Calculated properties

Compound; Symmetry; System; Method; Remark; Result; observed
Ga4Al3As7; Cm; +2.4% biaxial strain in the (100) plane; GFN1-xTB (tight binding); -; atomic volume 23.7 Å³ per atom; -
ZrMoCN; #156; uniaxial strain ∥ [0001]: +1.5%; r²SCAN; -; "electronic DOS in a window of about ±0.2 eV centered on the Fermi energy 0.740 states/eV per atom; mean carrier speed at the Fermi energy 3.007 10⁵ m/s; E(ε) − E(0) 1.621 meV/atom; σ_uniaxial (tensile > 0) 3.586 GPa"; -
Mg2GeSiO6; #146; -; rigid-ion Morse (force field); -; "elastic constant C44 63.84 GPa; Poisson's ratio from the Hill-averaged bulk and shear moduli 0.302; aggregate compressional wave velocity V_P 8.563 km s⁻¹; polycrystalline transverse sound velocity 4.559 km s⁻¹; Θ_D (elastic) 714.0 K"; -
Li2ClF; #123; -; GW (G0W0@PBE); -; calculated electronic band gap 9.76 eV; -
gamma-cuprous chloride; -; uniaxial strain ∥ [001]: -1%; GFN1-xTB (tight binding); -; calculated electronic band gap 1.75 eV; unstrained CuCl (F-43m): band gap = 3.4 eV
Ge3Sb4; #159; -; SevenNet-l3i5 (machine-learned potential); without LO-TO splitting; highest optical phonon frequency at Γ 185 1/cm; -
In3Al2NP4; #160; -; GGA-PBE; doubtful: it includes the strain energy of another functional's geometry; formation energy from the elements -0.25 eV atom⁻¹; -
Mn3Co3Ga2N2; Pmmm; -; GGA-PBEsol; -; formation energy from the elements -0.33 eV atom⁻¹; -
NaLiSc2S4; #123; -; PET-OMAD-S (machine-learned potential); -; "arithmetic mean of the Voigt and Reuss shear moduli 48.08 GPa; Young's modulus (Voigt–Reuss–Hill average) 119.0 GPa; elastic constant C11 147.6 GPa; elastic constant C12 31.65 GPa; elastic constant C13 27.03 GPa; elastic constant C33 223.7 GPa"; -
ordered In0.5Sc0.5N; #156; -; r²SCAN; doubtful: it includes the strain energy of another functional's geometry; formation energy from the elements -0.99 eV atom⁻¹; -
ordered ZnSe0.4Te0.6; #160; -; GGA-PBE; -; atomic volume 27.4 Å³ per atom; -
Pd3Ni5; #6; +2.4% (001) biaxial strain; MEAM (force field); -; atomic volume 13.0 Å³ per atom; -
NaYAsBr; #160; -; BLYP; -; atomic volume 29.4 Å³ per atom; -
HfBiCl; -; isolated sheet, +1% in-plane biaxial strain; GGA-PBE; -; calculated electronic band gap 0.00 eV; -
ordered W0.5Mo0.5Ru3; #187; uniaxial strain ∥ [1-100]: -2.25%; GGA-PBE; -; calculated electronic band gap 0.00 eV; -
ordered InP0.625As0.375; #6; uniaxial strain ∥ [100]: +1.6%; GFN1-xTB (tight binding); -; atomic volume 27.3 Å³ per atom; -
MoSiC2; #115; (001) biaxial strain, ε_∥ = +3%, ε_⊥ = 0; WC; -; "electronic DOS in a window of about ±0.2 eV centered on the Fermi energy 0.659 states/eV per atom; mean carrier speed at the Fermi energy 3.998 10⁵ m/s"; -
ordered InP0.5As0.5; #115; shear strain of +6.75% between the [001] and [100] directions; GGA-PBE; -; "E(ε) − E(0) 14.46 meV/atom; shear stress 2.489 GPa"; -
Mo4S3Se4Te; P3m1; -; GFN1-xTB (tight binding); doubtful: it relaxed to a cell whose proportions differ from the given one's by over 8%; calculated electronic band gap 0.70 eV; -
PbC3; #115; same cell size and shape as SnC3; TPSS; -; electronic DOS in a window of about ±0.2 eV centered on the Fermi energy 0.056 states/eV per atom; -
Ba2SrTi3O9; #38; (001) biaxial strain, ε_∥ = +1.6%, ε_⊥ = 0; PET-OMAD-S (machine-learned potential); -; "E(ε) − E(0) 7.004 meV/atom; average in-plane normal stress (+ tensile, − compressive) 5.391 GPa"; -
vacancy-ordered double perovskite cesium tin(IV) chloride; -; -; GGA-PBEsol; -; calculated lowest direct bandgap 2.607 eV; optical gap = 4.89 eV (powder, diffuse reflectance)
Ba2RuTaO6; #123; +1.2% (001) biaxial strain; GGA-PBEsol; -; lattice strain perpendicular to the (001) planes -0.574 %; -
titania (TiO2); #62; +2% (010) biaxial strain; r²SCAN0; -; calculated electronic band gap 5.54 eV; unstrained TiO2 (phase not stated): band gap = 3.2 eV